MACE-MPA-0 (machine-learned potential) predicts that YLuTa<sub>2</sub>O<sub>8</sub> (P2) has a V/N of 13 Å^3/atom.

PBEsol predicts that Cu<sub>4</sub>GaTaO<sub>8</sub> (I-4m2) has a V/N of 11 Å^3/atom.

PET-MAD-S 1.6 (machine-learned potential) predicts that ordered In<sub>0.5</sub>Al<sub>0.5</sub>Sb (Pmm2) has a V/N of 25 Å^3/atom.

PBE gives CoPb2TeO6 (Fm-3m) (remark: not the ground state) a V/N of 13 Å^3/atom. As measured, it has a volume of 12.82 Å³/atom (diffraction).

PET-OMat-S (machine-learned potential) predicts that Ta<sub>2</sub>Co (I4/mcm) has a V/N of 16 Å^3/atom. In experiments on Ta2Co (I4/mcm), the volume is 15.49 Å³/atom (diffraction).

LDA gives ordered InSe<sub>0.5</sub>S<sub>0.5</sub> (Pmn2<sub>1</sub>) a V/N of 23 Å^3/atom.

PET-OMAD-S (machine-learned potential) gives cubic perovskite BaTiO<sub>3</sub> a V/N of 13 Å^3/atom. When BaTiO3 (Pm-3m) is measured, the volume is 12.86 Å³/atom (diffraction).

MACE-MPA-0 (machine-learned potential) gives Sr2HfTaO6 (C2/m) a V/N of 14 Å^3/atom.

rev-vdW-DF2 gives ZrPtS4 (P2/m) a V/N of 20 Å^3/atom.

revTPSS gives ordered W<sub>0.5</sub>Mo<sub>0.5</sub>O<sub>3</sub> (P4mm) a V/N of 14 Å^3/atom.

r²SCAN predicts that TaVSi<sub>4</sub> (P2) has a V/N of 14 Å^3/atom.

PBEsol predicts that CdSe (P6<sub>3</sub>/mmc) has a V/N of 23 Å^3/atom. Experimentally, CdSe (P63mc) has a volume of 28.05 Å³/atom (diffraction).

rigid-ion Morse (force field) predicts that Zn2SnGeO6 (R3) (-2.4% biaxial strain in the (0001) plane) has a V/N of 10 Å^3/atom.

PBE predicts that α-Sn (Fd-3m) has a V/N of 37 Å^3/atom. Experiment gives it a volume of 34.19 Å³/atom (diffraction).

PBE+D3(BJ) predicts that TaMo<sub>3</sub>Se<sub>8</sub> (Imm2) (+1% (010) biaxial strain) has a V/N of 20 Å^3/atom.

PBEsol gives Pt<sub>7</sub>NiGe<sub>3</sub>Si<sub>5</sub> (Pm) a V/N of 15 Å^3/atom.

GFN1-xTB (tight binding) gives wurtzite CuCl (P63mc) (-1.6% uniaxial strain along [1-100]) a V/N of 21 Å^3/atom. In the lab, unstrained CuCl (P63mc) shows a volume of 21.25 Å³/atom (diffraction).

r²SCAN+rVV10 predicts that pyrochlore Lu<sub>2</sub>Ti<sub>2</sub>O<sub>7</sub> (Fd-3m) has a V/N of 11 Å^3/atom.

PBE predicts that EuMg2Sb2 (P-3m1) (at 6 GPa) has a V/N of 26 Å^3/atom. In the lab, EuMg2Sb2 (P-3m1) at ambient pressure shows a volume of 29.49 Å³/atom (diffraction).

MACE-MPA-0 (machine-learned potential) predicts that HfWCN (R3m) (at 5 GPa) has a V/N of 11 Å^3/atom.

rev-vdW-DF2 predicts that HfZrNbN<sub>3</sub> (Imm2) (+1.6% (001) biaxial strain) has a V/N of 12 Å^3/atom.

GFN1-xTB (tight binding) gives InGaPAs (P-4m2) a V/N of 25 Å^3/atom.

MACE-MPA-0 (machine-learned potential) gives NiZn (R-3m) (started as CuPt type) a V/N of 12 Å^3/atom. As measured, NiZn (Pm-3m) has a volume of 12.30 Å³/atom (diffraction).

PBE gives Mg<sub>2</sub>HfGeO<sub>6</sub> (R3) a V/N of 11 Å^3/atom.